Computed values

Ti2Ir2Co2ZnGa (P-4m2) / r2SCAN / density of states within about 0.4 eV of the Fermi energy 0.349 states/eV per atom / spin polarization ratio near the Fermi energy 49.95 % / largest local spin magnetic moment μ_spin 1.114 μ_B
TiFe2Ir (F-43m), neutral point defect Vac_{Fe} (next to 4 Fe and 4 Ti), 32 atoms per supercell / r2SCAN / density of states within about 0.4 eV of the Fermi energy 0.427 states/eV per atom / spin polarization ratio near the Fermi energy -8.20 % / total magnetization of the cell 37.96 μ_B / largest local spin magnetic moment μ_spin 3.094 μ_B
HfTiSi (P31m) / r2SCAN+SOC / density of states within about 0.4 eV of the Fermi energy 0.576 states/eV per atom
Ba2TiFeO6 (Fm-3m) / vdW-DF-cx / density of states within about 0.4 eV of the Fermi energy 0.333 states/eV per atom / spin polarization ratio near the Fermi energy -1.21 % / largest local spin magnetic moment μ_spin 2.863 μ_B
Ni12Sn3Sb (P4/mmm), point defect Mn_{Ni} (site 2 of 5), with 8.33% manganese / SOGGA / density of states within about 0.4 eV of the Fermi energy 0.765 states/eV per atom / spin polarization ratio near the Fermi energy -3.13 % / total magnetization of the cell 2.633 μ_B / largest local spin magnetic moment μ_spin 2.862 μ_B
TaPt2S2Se4 (P3m1) / r2SCAN+rVV10 / density of states within about 0.4 eV of the Fermi energy 0.243 states/eV per atom
Sn3Ge8Si3 (P1), point defect In_{Si} (next to 4 Ge), 1/6 substitution / PBEsol / density of states within about 0.4 eV of the Fermi energy 0.126 states/eV per atom
Sr2Au4Zn3Ga (C222), point defect Co_{Zn} (4-fold site), 1/9 substitution / BEEF-vdW / density of states within about 0.4 eV of the Fermi energy 0.492 states/eV per atom / spin polarization ratio near the Fermi energy -12.14 % / total magnetization of the cell 1.204 μ_B / largest local spin magnetic moment μ_spin 1.575 μ_B
MgPd2Au5 (Pbam), neutral point defect Mg_{Pd}, 32 atoms per supercell / PBEsol / density of states within about 0.4 eV of the Fermi energy 0.283 states/eV per atom
CrCo2Zn2 (I4/mmm), neutral point defect H_{i}, 25 atoms per supercell / BEEF-vdW / density of states within about 0.4 eV of the Fermi energy 0.723 states/eV per atom
Ag12Zn3Al (P4/mmm), neutral point defect C_{i}, 32 atoms per supercell / r2SCAN+D4 / density of states within about 0.4 eV of the Fermi energy 0.260 states/eV per atom
TaMo3Ge4Si4 (Pm), neutral point defect C_{i}, 24 atoms per supercell / r2SCAN / density of states within about 0.4 eV of the Fermi energy 0.156 states/eV per atom
TaW2Mo (P4/mmm) / HSE12s / density of states within about 0.4 eV of the Fermi energy 0.352 states/eV per atom
CsCl-type CoSi (Pm-3m) / HSE06 / density of states within about 0.4 eV of the Fermi energy 0.104 states/eV per atom / spin polarization ratio near the Fermi energy 43.59 % / largest local spin magnetic moment μ_spin 1.081 μ_B
YbMn2Ge2 (I4/mmm) / r2SCAN (remark: 4f moments left out) / density of states within about 0.4 eV of the Fermi energy 0.497 states/eV per atom / spin polarization ratio near the Fermi energy -29.49 % / largest local spin magnetic moment μ_spin 2.646 μ_B [experiment: ordered moment = 3.03 μB (for Mn, at 10 K, by neutron diffraction, on a powder)]
MgFeBi2O6 (R3), point defect Ca_{Mg}, 1/4 substitution / PBEsol / density of states within about 0.4 eV of the Fermi energy 0.246 states/eV per atom / spin polarization ratio near the Fermi energy -55.44 % / total magnetization of the cell 14 μ_B / largest local spin magnetic moment μ_spin 2.879 μ_B
Nb2CN (P-6m2), neutral point defect Vac_{N} (site 1 of 2), 48 atoms per supercell / HSE06 / density of states within about 0.4 eV of the Fermi energy 0.365 states/eV per atom
post-perovskite CaIrO3, point defect Cl_{O} (4-fold site), 1/18 substitution / r2SCAN / density of states within about 0.4 eV of the Fermi energy 0.512 states/eV per atom
NiAl2O4 (I4_1/amd), point defect B_{Ni}, 1/4 substitution / r2SCAN (remark: doubtful: the cells may be in different spin or electronic states, so their differences needn't come from the stated change) / density of states within about 0.4 eV of the Fermi energy 0.213 states/eV per atom
Ni3Pt5Si8Ge8 (I4/mmm) / SOGGA / density of states within about 0.4 eV of the Fermi energy 0.359 states/eV per atom
Pt3Cu5 (Cmmm) / r2SCAN / density of states within about 0.4 eV of the Fermi energy 0.646 states/eV per atom
Ti6VSb2 (P-62m) / r2SCAN+SOC / density of states within about 0.4 eV of the Fermi energy 0.958 states/eV per atom
In3Al2As5 (C2/m), neutral In vacancy (site 2 of 2), 30-atom cell / PBEsol / density of states within about 0.4 eV of the Fermi energy 0.496 states/eV per atom
NbW3Se6Te2 (Pm) / r2SCAN / density of states within about 0.4 eV of the Fermi energy 0.272 states/eV per atom
Hf2ZrSn2Se10 (P-1), neutral point defect Vac_{Sn}, 30 atoms per supercell / HSE06+D3(BJ) / density of states within about 0.4 eV of the Fermi energy 0.327 states/eV per atom
K8Na3Tl13 (R-3m), Ba substituting for K (12-fold site), 1 in 8 / LDA / density of states within about 0.4 eV of the Fermi energy 0.336 states/eV per atom
CaCu4Al8 (C2/m), point defect Sn_{Al} (14-fold site), 1/16 substitution / HSE06 / density of states within about 0.4 eV of the Fermi energy 0.213 states/eV per atom
Ba2TiRuO6 (P4/mmm), neutral point defect Ti_{Ba}, 30 atoms per supercell / LDA / density of states within about 0.4 eV of the Fermi energy 0.349 states/eV per atom / spin polarization ratio near the Fermi energy 3.57 % / total magnetization of the cell 1.111 μ_B / largest local spin magnetic moment μ_spin 0.513 μ_B
B7N5P2 (R3m), Si substituting for B (site 5 of 7), 3.57% Si / PBEsol / density of states within about 0.4 eV of the Fermi energy 0.100 states/eV per atom
TaRuPtPd (Pmmm) / HSE06 / density of states within about 0.4 eV of the Fermi energy 0.447 states/eV per atom
CoIn6 (P4/mmm) / PBEsol / density of states within about 0.4 eV of the Fermi energy 0.611 states/eV per atom
Au3Ag7In2 (P3m1), point defect Zn_{Ag} (site 1 of 7), 1/28 substitution / PBEsol / density of states within about 0.4 eV of the Fermi energy 0.317 states/eV per atom